Calculated properties

## ordered In0.5Al0.5N (space group R3m)
HSE06@PBE results
calculated direct gap E_g,dir: 1.929 eV
experiment: In0.5Al0.5N (alloy, wurtzite, P63mc): optical gap = 2.56 eV (film, sputtered on sapphire, degenerate n-type 10^20-10^21 cm-3, Burstein-Moss shifted)

## fcc Ir (space group Fm-3m), biaxial ε_∥ = +3%, (001) plane
DFT (r2SCAN) results
mean atomic volume: 14.7 Å³ per atom
experiment: unstrained Ir (Fm-3m): volume = 14.15 Å³/atom (diffraction)

## Al2AsSb (space group P-4m2), -2% biaxial strain in the (001) plane
DFT-PBEsol results
isotropic shear modulus μ (Hill approximation): 33.44 GPa
E_Hill: 86.08 GPa
C11: 121.8 GPa
C12: 28.91 GPa
C13: 49.88 GPa

## rock-salt TiC (space group Fm-3m), +1.2% biaxial strain in the (001) plane
DFT (r2SCAN) results
ρλ along the c-axis: 23.83 10⁻¹⁶ Ω m²
energy relative to the unstrained structure: 5.168 meV per atom
mean biaxial stress (tension positive): 6.630 GPa